formula & symmetry & system & theory & result & experiment \\
\hline
triclinic TlSbS$_{2}$ & - & - & HSE06+D3 & calculated least direct gap 1.71 eV; density 6.38 g/cm³; energy above competing phases -23 meV/atom & smallest direct gap = 1.69 eV (300 K, reflectivity), density = 6.1 g/cm³ (weissbergite, X-ray) \\
Cs2SnAs2 & Ibam & - & HSE06 hybrid DFT & calculated least direct gap 1.87 eV & - \\
rhombohedral Mg$_{3}$AsP & R$\bar{3}$, #148 & - & HSE06 hybrid DFT & calculated least direct gap 1.69 eV & - \\
hexagonal Na$_{3}$SCl & P6$_{3}$mc, #186 & - & HSE06 hybrid DFT & calculated least direct gap 3.48 eV & - \\
tetragonal LaTeCl & P4/nmm, #129 & - & HSE06 hybrid DFT & calculated least direct gap 1.20 eV & - \\
RbK2Ba3P3 & Amm2 & - & HSE06 hybrid DFT & calculated least direct gap 1.27 eV & - \\
AlTeBr & P63mc & - & HSE06 hybrid DFT & calculated least direct gap 3.70 eV & - \\
cubic Cs$_{2}$KLaCl$_{6}$ & Fm$\bar{3}$m, #225 & - & r2SCAN+rVV10 & calculated least direct gap 5.56 eV & - \\
NaCl-type CuCl & - & - & HSE06 hybrid DFT & calculated least direct gap 4.21 eV & CuCl (F-43m): band gap = 3.4 eV (0 K) \\
orthorhombic ordered Ga$_{0.5}$Al$_{1.5}$O$_{3}$ & Pna2$_{1}$, #33 & no spin & r2SCAN meta-GGA & calculated least direct gap 5.04 eV & Ga0.5Al1.5O3 (alloy, R-3c): band gap = 7.88 eV (film, XPS energy-loss onset) \\
Ta3SbS6 & Cm & - & HSE06 hybrid DFT & calculated least direct gap 0.57 eV & - \\
gypsum (CaSO$_{4}$·2H$_{2}$O) & - & - & HSE06 hybrid DFT & calculated least direct gap 7.77 eV & - \\
tetragonal Pb$_{4}$CdTe$_{5}$ & I4, #79 & - & r2SCAN+rVV10 & calculated least direct gap 1.31 eV & - \\
xenotime YPO$_{4}$ & I4$_{1}$/amd, #141 & - & HSE06 hybrid DFT & calculated least direct gap 8.06 eV; density 4.25 g/cm³; energy above competing phases -173 meV/atom & optical gap = 8.55 eV (powder, 7 K, exciton peak in VUV luminescence excitation spectrum), density = 4.307 g/cm³ (xenotime, 298 K) \\
orthorhombic LiBaBr$_{3}$ & Ama2, #40 & - & HSE06 hybrid DFT & calculated least direct gap 5.50 eV & - \\
monoclinic Li$_{3}$AlF$_{6}$ & C2, #5 & - & DFT (PBEsol) & calculated least direct gap 8.14 eV & - \\